Computed values

We ran PET-OMAD-S (machine-learned potential) on rhombohedral AlGa₃NP₃ (R3m) and found that its volume is 17.6 Å³ per atom. When B20 nickel monosilicide (P2₁3) is calculated with PET-OMat-S (machine-learned potential), the volume is 11.4 Å³ per atom. In the lab, NiSi (Pnma) shows a volume of 12.10 Å³/atom (diffraction). We ran rigid-ion Morse (force field) on monoclinic zinc metagermanate (ZnGeO₃) (C2/m) and found that its volume is 10.6 Å³ per atom. We ran DFT (r2SCAN) on θ-dinickel silicide (at 6 GPa) and found that its volume is 10.4 Å³ per atom. In the lab, Ni2Si (P63/mmc) at ambient pressure shows a volume of 10.51 Å³/atom (diffraction). When orthorhombic AuLa (Cmcm) (-0.5% biaxial strain in the (001) plane) is calculated with DFT (r2SCAN), the volume is 27.6 Å³ per atom. When Heusler Ag₂LiSn is calculated with revTPSS, the volume is 17.5 Å³ per atom. In experiments on it, the volume is 17.90 Å³/atom (293 K, diffraction). When B6N5P (Cm) is calculated with r2SCAN+D3(BJ)-ATM, the volume is 6.8 Å³ per atom. When GeBr4 (P21/c) (at 3 GPa) is calculated with rev-vdW-DF2, the volume is 28.0 Å³ per atom. In experiments on GeBr4 (P21/c) at ambient pressure, the volume is 34.68 Å³/atom (93 K, diffraction). When orthorhombic Sb₄Sr₃ (Fdd2) is calculated with MACE-MPA-0 (machine-learned potential), the volume is 35.1 Å³ per atom. When rhombohedral BInN₂ (R3) (at 2.5 GPa) is calculated with PBE+D3(BJ), the volume is 12.0 Å³ per atom. We ran MACE-MPA-0 (machine-learned potential) on orthorhombic ordered W₀.₅Mo₀.₅O₃ (Cmm2) (-1% uniaxial strain along [100]) and found that its volume is 14.6 Å³ per atom. We ran DFT (PBEsol) on monoclinic Al₅Sn (C2/m) and found that its volume is 18.1 Å³ per atom. We ran CHGNet 0.3.0+D3(BJ) (machine-learned potential) on orthorhombic ordered Sr₀.₅Ca₀.₅TiO₃ (Cmcm) and found that its volume is 11.6 Å³ per atom. We ran DFT (PBEsol) on B2 ruthenium aluminide and found that its volume is 13.2 Å³ per atom. Experiment gives RuAl (Pm-3m) a volume of 13.39 Å³/atom (diffraction). When body-centered cubic zirconium (at 1.5 GPa) is calculated with EAM (force field), the volume is 22.5 Å³ per atom. In experiments on Zr (Im-3m) at ambient pressure, the volume is 23.72 Å³/atom (diffraction). We ran DFT (PBE) on normal spinel magnesium orthostannate (at 10 GPa) and found that its volume is 10.9 Å³ per atom. We ran WC on GaAl2As3 (P3m1) and found that its volume is 23.3 Å³ per atom. When cubic CdPb₃Te₄ (Pm3̄m) is calculated with PET-OMAD-S (machine-learned potential), the volume is 32.0 Å³ per atom. We ran AM05 on monoclinic MoO₈RuTiW (Pm) and found that its volume is 10.8 Å³ per atom. When tetragonal AsPd₃ (I4̄) (-1% biaxial strain in the (001) plane) is calculated with PET-MAD-S 1.6 (machine-learned potential), the volume is 15.2 Å³ per atom. We ran DFT (PBE) on tetragonal ordered Zr₀.₄Ti₀.₆N (I4/mmm) (+1.5% biaxial strain in the (001) plane) and found that its volume is 11.1 Å³ per atom. When Ag3CuNi2Sn2 (Pm) (-1% biaxial strain in the (001) plane) is calculated with DFT (PBEsol), the volume is 15.4 Å³ per atom. We ran rigid-ion Morse (force field) on orthorhombic Ba₄O₁₀Ti₃ (Cmce) (-1.2% uniaxial strain along [010]) and found that its volume is 13.8 Å³ per atom. We ran TPSS on monoclinic LuO₇ScSi₂ (C2) (at 8 GPa) and found that its volume is 11.4 Å³ per atom. When cubic tungsten (W) (Im3̄m) is calculated with LAK, the volume is 16.5 Å³ per atom. Experimentally, W (Im-3m) has a volume of 15.85 Å³/atom (diffraction). When fluorite-type purple gold (+1.6% uniaxial strain along [001]) is calculated with DFT (PBEsol), the volume is 18.4 Å³ per atom. As measured, unstrained AuAl2 (Fm-3m) has a volume of 18.00 Å³/atom (diffraction). We ran DFT (PBEsol) on rhombohedral silver chromium disulfide (AgCrS₂) (R3m) (spins alternating (10-11) planes) and found that its volume is 17.1 Å³ per atom. Experimentally, AgCrS2 (R3m) has a volume of 18.11 Å³/atom (diffraction). When rhombohedral Co₃PdPt₃ (R3) is calculated with revPBE, the volume is 14.1 Å³ per atom. When rhombohedral C₄GePb₃ (R3m) is calculated with optB88-vdW, the volume is 17.6 Å³ per atom. When tetragonal MgO₃Zn₂ (I4̄m2) (-2.4% biaxial strain in the (001) plane) is calculated with vdW-DF-C09, the volume is 11.8 Å³ per atom. When rhombohedral ordered NiGe₀.₂₅Si₀.₇₅ (R3) (+1.2% biaxial strain in the (0001) plane) is calculated with DFT (PBEsol), the volume is 11.7 Å³ per atom. We ran DFT (PBE) on monoclinic B₄CoFe₂Ni (Pm) (-1% biaxial strain in the (001) plane) and found that its volume is 7.8 Å³ per atom.